{"compound": "trigonal Cs2NiPdF6", "space_group": "P-3m1", "method": "r2SCAN+U", "calculated energy gap [eV]": 2.29}
{"compound": "rhombohedral TlBiCdSe3", "space_group": "R3m", "method": "DFT-HSE06", "calculated energy gap [eV]": 1.12}
{"compound": "monoclinic PbCu2O2(OH)2", "space_group": "Cc", "method": "DFT-r2SCAN", "calculated energy gap [eV]": 0.73}
{"compound": "tetragonal Th2Ti2Sn2O3", "space_group": "I4/mmm", "method": "DFT-HSE06", "calculated energy gap [eV]": 0.00}
{"compound": "trigonal NaCu4S4", "space_group": "P-3m1", "method": "DFT-r2SCAN", "calculated energy gap [eV]": 0.00}
{"compound": "orthorhombic Li2ReN3", "space_group": "Cmc21", "method": "DFT-PBE", "calculated energy gap [eV]": 1.92}
{"compound": "Ag5Cl7", "space_group": "I4/mmm", "method": "DFT-HSE06", "calculated energy gap [eV]": 0.38}
{"compound": "cubic MgHfF6", "space_group": "Fm-3m", "method": "DD-r2SCANH with spin-orbit coupling", "calculated energy gap [eV]": 13.83}
{"compound": "orthorhombic NaCdVO4", "space_group": "Cmcm", "method": "DFT-r2SCAN", "calculated energy gap [eV]": 3.56}
{"compound": "tetragonal MnVO4", "space_group": "I41md", "method": "r2SCAN+U", "calculated energy gap [eV]": 0.13}
{"compound": "orthorhombic RbBi3O4Br2", "space_group": "Amm2", "method": "r2SCANh", "calculated energy gap [eV]": 3.37}
{"compound": "2H ε-GaSe", "method": "an optimally tuned hybrid with spin-orbit coupling", "calculated energy gap [eV]": 2.21, "expt.": "band gap 2.0 eV (300 K)"}
{"compound": "cubic CsSbF6", "space_group": "F-43m", "method": "PBE0", "calculated energy gap [eV]": 8.96}
{"compound": "tetragonal Sc2Ni2Pb", "space_group": "P4/mbm", "method": "DFT-r2SCAN", "calculated energy gap [eV]": 0.00}
{"compound": "trigonal CaZn2P2", "space_group": "P-3m1", "method": "DD-RSH-CAM with spin-orbit coupling", "calculated energy gap [eV]": 1.58}
{"compound": "tetragonal BaCoN", "space_group": "P4/mmm", "method": "DFT-HSE06", "calculated energy gap [eV]": 0.52}